{"compound": "antifluorite Li2Se", "space_group": "Fm-3m", "system": "(111) surface, 10.3 Å film", "method": "PBE+D3", "ionization potential [eV]": 4.54}
{"compound": "KCrF3", "space_group": "C2/m", "method": "GGA-PBE", "remark": "doubtful", "lattice constant a [Å]": 7.956, "observed": "a = 5.807, b = 5.814, c = 8.587 Å (monoclinic perovskite (I112/m), 10 K, I112/m setting, neutron powder diffraction, on the paper's own axes)"}